ordered SnS1.5Te0.5, two-dimensional crystal by DFT-r2SCAN → electron affinity 5.32 eV
MgAc2O4 (space group I4/mmm), (100) surface, 3.9 Å film by HISS → electron affinity 1.19 eV
CuCoS2 (space group R-3m) by PBEsol+DMFT → max. long-lived d moment (PM state) 0.053 μ_B, highest instantaneous on-site magnetic moment of the d electrons 1.263 μ_B
Cs2TlTiBr6 (space group I4/mmm) by DFT-PBEsol → lattice constant a 7.985 Å, lattice constant c 11.28 Å
Co2Ge3 (space group C2/c), (010) surface, 7.4 Å film by MACE-MPA-0 (machine-learned potential) → surface energy γ 1.00 J/m2
(100) K2PtH4 surface (space group P42/mnm), film thickness 13.9 Å by MS2 (remark: doubtful: it includes the strain energy of another functional's geometry) → surface energy γ 0.23 J/m2
Fe2Ni5 (space group R-3m), Au dopant on a Ni site (next to 12 Ni), 20% Au-doped by DFT-r2SCAN → density of states within about 0.4 eV of the Fermi energy 0.943 states/eV per atom, spin polarization ratio near the Fermi energy -70.18 %, total magnetic moment per cell 8.774 μ_B, largest single-site spin moment (m_max) 3.057 μ_B
Ti4Cu2O (space group Fd-3m), Ge substituting for Cu, 1 in 8 by DFT-r2SCAN → lattice constant a 11.41 Å, mean distance between the dopant and its 12 nearest neighbours 2.745 Å, volumetric strain based on volume per atom 0.517 %
LaZrPd2Sb2 (space group P-3m1) by TM (remark: doubtful: it includes the strain energy of another functional's geometry) → heat of formation -0.99 eV atom⁻¹
Sc2FeSi2 (space group C2/m), Al dopant on a Si site (3-fold site), 1 out of 12 by DFT-HSE06 → energy of substitution 1.21 eV
tetragonal InTe by DFT-PBEsol → calculated energy band gap 0.00 eV; vs observed: band gap 0.22 eV (polycrystal, optical absorption)
ordered Mg0.5Hg0.5Te (space group Pmn21) by DFT-PBEsol → lattice constant a 4.604 Å, unit cell dimension b 9.136 Å, lattice constant c 6.463 Å, theoretical density 5.864 g/cm^3, ⟨d_NN⟩ 2.796 Å, average distance from Hg to its 4 nearest neighbors 2.822 Å
CsLaCdTe3 (space group Cmcm), neutral La-on-Cd antisite, 36-atom cell by r2SCAN+rVV10 → calculated largest energy gap near the Fermi level 1.576 eV, calculated occupied-unoccupied gap 0.504 eV
(001) ordered Ga0.2Al0.8N surface (space group Immm), film thickness 7.2 Å by LAK (remark: doubtful: it includes the strain energy of another functional's geometry) → surface energy γ 3.39 J/m2
(110) ordered CoGe0.2Si0.8 surface (space group P4/m), film thickness 4.5 Å by DFT-r2SCAN → density of states within about 0.2 eV of the Fermi energy 0.829 states/eV per atom
Ag2Cu2TeO6, (010)-oriented film, about 9 Å thick, orientation given in the ordered crystal's axes, with zinc in place of the outermost copper by DFT-r2SCAN → calculated energy band gap 0.73 eV
ordered Sn0.1875Si0.8125 (space group Pm), Ge dopant on a Si site (site 4 of 13), 1 out of 26 by DFT-r2SCAN → calculated occupied-unoccupied gap 0.116 eV
Mg2Rh, (110)-oriented film, film thickness ~11 Å by DFT (LDA) → density of states within about 0.2 eV of the Fermi energy 0.462 states/eV per atom
galena (PbS) (space group Fm-3m) by PET-OMat-S (machine-learned potential) → Hill shear modulus 26.33 GPa, polycrystalline Young's modulus (Hill) 67.00 GPa, elastic modulus C11 82.45 GPa, elastic modulus C12 25.91 GPa, elastic modulus C13 38.59 GPa, elastic modulus C33 69.87 GPa; vs observed: shear modulus 32.6 GPa (galena), Young's modulus 83.3 GPa (galena), C11 127 GPa (rock salt, 300 K), C12 29.8 GPa (cubic)
LaCsSeTe (space group R3m) by MN15 → calculated energy band gap 3.29 eV
(001) TaIrSi surface (space group Pnma), film thickness 14.5 Å by DFT-HSE06 → density of states within about 0.2 eV of the Fermi energy 0.457 states/eV per atom
SrSnO3 (space group R-3c), Si dopant on a Sn site, 1 out of 8 by vdW-DF2 → energy of substitution -1.76 eV
(010) CsBeBr3 surface (space group Cmc21), film thickness 14.2 Å by TM (remark: doubtful: it includes the strain energy of another functional's geometry) → surface energy γ 0.11 J/m2
ilmenite-type ZnSnO3 (space group R-3), Ta dopant on a Sn site, 25% Ta-doped by DFT-r2SCAN → lattice constant a 5.336 Å, lattice constant c 14.03 Å, mean distance between the dopant and its 6 nearest neighbours 2.017 Å, volumetric strain based on volume per atom 1.151 %